{"formula": "Si₈C₅Ge₃", "sg": "Cm, No. 8", "case": "uniaxial [001] strain of -1.2%", "xc": "r²SCAN", "d_max from Ge to its first coordination shell [Å]": 2.330, "average transverse strain [%]": 0.303}
{"formula": "rhombohedral SnTe", "measured": "SnTe (Fm-3m): volume 31.55 Å³/atom (diffraction)", "xc": "PET-OMat-S (machine-learned potential)", "mean atomic volume [Å3/atom]": 33.2}